Formula & Space group & System & Method & Remark & Result & expt. \\
\hline
CuNi₂W & P4/mmm, #123 & - & GGA-PBEsol & - & N(E) within ~0.2 eV of EF 0.539 states/eV per atom; Fermi-surface average of vF 4.445 10⁵ m/s; Hill shear modulus 94.42 GPa; Young's modulus (Voigt–Reuss–Hill average) 249.1 GPa; C11 388.8 GPa; C12 136.3 GPa & - \\
RuTiBa₂O₆ & P4/mmm, #123 & - & PBEsol+DMFT & - & maximum PM-phase persistent d-shell moment 0.995 μ_B; largest instantaneous d-shell magnetic moment 1.778 μ_B & - \\
Cr₂W₆V₃ & C2/m, #12 & - & PET-OMat-S (machine-learned potential) & - & lowest optical phonon frequency at Γ (imaginary shown as negative) 57.71 cm^-1 & - \\
BiCaO₂Cl & P2₁/m, #11 & (010) face, 4.1 Å film & HSE & - & computed band gap 4.27 eV & - \\
Co₆BPb₂ & Fm3̄m, #225 & - & r²SCAN & - & volume per atom 13.3 Å3/atom & - \\
SnNi & P6₃/mmc, #194 & - & GGA-PBEsol & - & volume per atom 16.8 Å3/atom & volume = 18.18 Å³/atom (diffraction) \\
InHgCl & I4/mmm, #139 & Zn incorporated on the In sublattice (Zn_{In}), 1 in 10 & r2SCAN+rVV10 & - & energy of substitution 0.95 eV & - \\
Li4Ag3 & I4/mmm & - & r²SCAN & - & volume per atom 15.7 Å3/atom & - \\
BaSr & I41/amd & - & WC & - & formation enthalpy -0.03 eV atom⁻¹ & - \\
Sr2PbGe2 & Cmmm & (100) surface, 4.0 Å film & GGA-PBEsol & - & specific surface energy 0.82 J m-2 & - \\
Ni₂PdPtFe₂ & P4/mmm, #123 & (110) face, 11.1 Å film & r2SCAN+rVV10 & - & work function 4.82 eV & - \\
ordered Cd₀.₅Hg₀.₅O & C2/m, #12 & - & LDA & - & computed band gap 0.28 eV & - \\
Al₆AuPd₅ & P2/m, #10 & - & PET-OMAD-S (machine-learned potential) & without LO-TO splitting & ω_max(Γ) 326 cm^-1 & - \\
WTl₂Cl₄Br₂ & C2/m, #12 & (001) face, 11.4 Å film & rev-vdW-DF2 & doubtful: it includes the strain energy of another functional's geometry & specific surface energy 0.17 J m-2 & - \\
ordered InP₀.₇₅Sb₀.₂₅ & P1, #1 & neutral Sb antisite on the P site (Sb_{P}) (site 1 of 3), 32-atom cell & GGA-PBEsol & - & computed ε(lowest unoccupied) − ε(highest occupied) 0.000 eV & - \\
CdZn7S6Se2 & Cm & Sb substituting for S (site 1 of 6), 1 in 12 & HSE & - & computed ε(lowest unoccupied) − ε(highest occupied) 0.000 eV & - \\